DFT results

Q: What does HSEsol give for AlB2-type CrB2 (space group P6/mmm) (-1% biaxial strain in the (0001) plane)?
A: The total magnetic moment per atom is 0.74 μ_B/atom.

Q: What does hybrid DFT (HSE06) give for tetragonal Ag2GeHgS4 (space group I-42m)?
A: The average volume per atom is 23.3 Å³/atom.

Task: estimate the WC result for rhombohedral BaLa2O6Sn (space group R-3).
Answer: θ_D from elastic constants 328.5 K

Task: estimate the r2SCAN+SOC result for tetragonal BiNbTi (space group P4/nmm).
Answer: calculated E_g 0.00 eV

Q: What does DFT (r2SCAN) give for orthorhombic AlGaNi3Ta (space group Pmmm)?
A: The formation energy from the elements is -0.43 eV atom⁻¹.

Task: estimate the DFT (LDA) result for hexagonal CsScTe2 (space group P6_3/mmc).
Answer: formation energy from the elements -1.36 eV atom⁻¹

Task: estimate the DFT (r2SCAN) result for tetragonal Pd5SY (space group P4/mmm).
Answer: volumetric mass density 9.333 g/cm3, ⟨d_NN⟩ 2.600 angstrom, lattice parameter a 4.068 angstrom, unit-cell edge length c 7.022 angstrom and average S-site bond length (8 nearest neighbors) 2.490 angstrom

Q: What does SevenNet-l3i5 (machine-learned potential) give for Sr2Pt3ZnGe4 (space group P-4m2) (remark: without LO-TO splitting)?
A: The maximum zone-center phonon frequency (no LO-TO splitting) is 186 cm^-1.

Q: What does HISS give for hexagonal molybdenum ditelluride?
A: The m_e* is 0.47 m_e.

Measurements on PtS (P42/mmc) find a density of 10.25 g/cm³.
Q: What does DFT (r2SCAN) give for hexagonal PtS (platinum monosulfide) (space group P6_3mc)?
A: The volumetric mass density is 10.01 g/cm3, the ⟨d_NN⟩ is 2.315 angstrom, the lattice parameter a is 3.570 angstrom, the unit-cell edge length c is 6.829 angstrom and the minimum Pt–neighbor distance d_min is 2.315 angstrom.

Q: What does optB86b-vdW give for RuW3Ni2Ag2Al8 (space group Fmmm)?
A: The near-Fermi-level density of states (DOS, window half-width ≈ 0.4 eV) is 0.442 states/eV per atom.

Q: What does DFT (PBEsol) give for tetragonal O5Ti4 (space group I4/m) (-2% isotropic strain within the (100) plane)?
A: The near-Fermi-level density of states (DOS, window half-width ≈ 0.2 eV) is 0.450 states/eV per atom, the energy relative to the unstrained structure is 7.877 meV atom⁻¹ and the mean in-plane normal stress in the tension-positive convention is -6.934 GPa.

Q: What does CHGNet 0.3.0 (machine-learned potential) give for monoclinic In2NbO8Sb (space group P2)?
A: The wavenumber of the lowest-lying optical phonon at the Brillouin zone centre (negative if imaginary) is 97.56 cm^-1.

Task: estimate the DFT (PBEsol) result for hexagonal CeCu2Ge2La (space group P-6m2) (remark: doubtful).
Answer: near-Fermi-level density of states (DOS, window half-width ≈ 0.4 eV) 1.847 states/eV per atom

Q: What does DFT (r2SCAN) give for rhombohedral As2Fe3HfTi (space group R3m)?
A: The average volume per atom is 13.5 Å³/atom.

Q: What does DFT (r2SCAN) give for monoclinic AlFeNa2O4 (space group P2/m) (remark: doubtful)?
A: The m_e* is 4.93 m_e.

Experiment gives MgO (magnesia, Fm-3m) at ambient pressure a band gap of 7.8 eV.
Q: What does optB88-vdW give for cubic MgO (magnesia) (space group Pm-3m) (pressure: 8 GPa)?
A: The calculated minimum direct band gap is 3.563 eV.

Task: estimate the hybrid DFT (HSE06) result for monoclinic ordered CdGeP0.5As1.5 (space group C2).
Answer: calculated E_g 0.75 eV

Task: estimate the EAM (force field) result for cubic Co4FeZr (space group F-43m) (-1.2% isotropic strain within the (001) plane).
Answer: average volume per atom 12.4 Å³/atom

Q: What does r2SCAN+rVV10 give for rhombohedral In2Se4Sn (space group R3m) (ordering with R3m symmetry, 10% of pairs unlike)?
A: The near-Fermi-level density of states (DOS, window half-width ≈ 0.4 eV) is 0.254 states/eV per atom and the energy per atom referenced to the R-3m-ordered phase with 40% unlike pairs is 11.05 meV atom⁻¹.

Task: estimate the mBJ result for monoclinic AuCl3 (gold trichloride) (space group P2_1/c).
Answer: median of the energy distribution of optical transitions 4.923 eV

Task: estimate the BEEF-vdW result for MnFeCo6 (space group I4/mmm).
Answer: total magnetic moment per atom 1.53 μ_B/atom

Q: What does hybrid DFT (HSE06) give for orthorhombic BeSe2Zn (space group Pmc2_1)?
A: The calculated E_g is 3.44 eV.

Q: What does DFT (r2SCAN) give for tetragonal Ba2CoNPt (space group P4/mmm) (pressure: 6 GPa)?
A: The calculated E_g is 0.00 eV.

Task: estimate the DFT (PBEsol) result for cubic CaIn3 (space group Pm-3m).
Answer: lattice parameter a 4.635 angstrom, volumetric mass density 6.413 g/cm3 and ⟨d_NN⟩ 3.277 angstrom

Q: What does DFT (r2SCAN) give for monoclinic Ba4PRh (space group C2/m) (+0.8% isotropic strain within the (001) plane)?
A: The near-Fermi-level density of states (DOS, window half-width ≈ 0.2 eV) is 0.608 states/eV per atom, the energy relative to the unstrained structure is 0.184 meV atom⁻¹ and the mean in-plane normal stress in the tension-positive convention is 0.155 GPa.

Measurements on Ba2CuO7Si2 (P-421m) at ambient pressure find a volume of 15.19 Å³/atom (diffraction).
Task: estimate the SevenNet-l3i5 (machine-learned potential) result for tetragonal Ba2CuO7Si2 (space group P-42_1m) (pressure: 4 GPa).
Answer: average volume per atom 15.1 Å³/atom

Task: estimate the rVV10 result for monoclinic C2H4N2NiO4 (space group P2_1/c) (remark: not the ground state).
Answer: Hill shear modulus 9.19 GPa, Young's modulus E in the Hill approximation 24.31 GPa, highest spin magnetic moment among all atomic sites 1.585 Bohr magnetons and Poisson's ratio (Hill) 0.322

Q: What does DFT (r2SCAN) give for MgCdZn2O4 (space group Pmm2)?
A: The formation energy from the elements is -1.83 eV atom⁻¹.

Task: estimate the PET-MAD-S 1.6 (machine-learned potential) result for trigonal AgAuCl6 (space group P312) (+1.5% isotropic strain within the (0001) plane).
Answer: energy relative to the unstrained structure 1.610 meV atom⁻¹ and mean in-plane normal stress in the tension-positive convention 0.709 GPa

Task: estimate the DFT (LDA) result for triclinic AgAl3Cu3 (space group P1) (ordering with P1 symmetry, 42% of pairs unlike) (remark: doubtful: it includes the strain energy of another functional's geometry).
Answer: energy per atom referenced to the P1-ordered phase with 50% unlike pairs 3.116 meV atom⁻¹

Experimentally, unstrained IrSn2 (Fm-3m) has a volume of 21.22 Å³/atom (diffraction).
Task: estimate the PET-MAD-S 1.6 (machine-learned potential) result for IrSn2 (space group Fm-3m) (-1.5% biaxial strain in the (110) plane).
Answer: average volume per atom 21.3 Å³/atom